Calculated properties

## Pb5CdSeTe5 (space group P3m1), -2.4% biaxial strain in the (0001) plane
r2SCAN results
volume: 32.0 Å³/atom

## C$_5$H$_{11}$NO$_2$ (space group P2$_1$/c), at a pressure of 4 GPa
rVV10 results
lowest optical phonon at the zone centre (negative if imaginary): 51.15 cm⁻¹

## FePd (space group R-3m)
LDA (VWN) results
net magnetic moment: 1.56 μB/atom
experiment: FePd (alloy, Fm-3m): saturation moment per atom = 1.685 μB (magnetic induction)

## MnCo$_2$Al$_4$ (space group R-3m)
LDA results
remark: doubtful: it includes the strain energy of another functional's geometry
formation energy: -0.43 eV/atom

## Al$_2$CO (space group R-3m)
HSE06 results
calculated smallest direct gap: 1.766 eV

## CoPdN$_3$ (space group R3c)
PBEsol results
density of states within about 0.2 eV of the Fermi level: 0.531 states/eV per atom

## HgO (space group Pm-3m), on the lattice of CdO
r2SCAN results
density of states within about 0.2 eV of the Fermi level: 0.422 states/eV per atom
mean Fermi velocity: 1.957 10⁵ m/s

## Ga$_6$Al$_2$Se$_5$S$_3$ (space group P3m1), (0001)-plane biaxial strain: +1.5%
r2SCAN+D3(BJ) results
hole mass (harmonic mean over directions): 0.545 m_e
energy relative to the unstrained cell: 4.073 meV/atom
mean in-plane stress, positive in tension: 1.907 GPa

## MoMnAs (space group P-43m), +1.5% [110] uniaxial strain
LDA results
calculated band gap: 0.00 eV

## Mg$_6$OsS$_6$O$_2$ (space group I4/mmm)
HSE06 results
formation energy: -1.38 eV/atom

## LaY$_3$Ag$_4$O$_4$ (space group I4mm), (100)-plane biaxial strain: +2%
optPBE-vdW results
density of states within about 0.4 eV of the Fermi level: 0.239 states/eV per atom

## InGa$_4$P$_2$As$_3$ (space group Imm2), -3% [010] uniaxial strain
r2SCAN results
hole mass (harmonic mean over directions): 0.303 m_e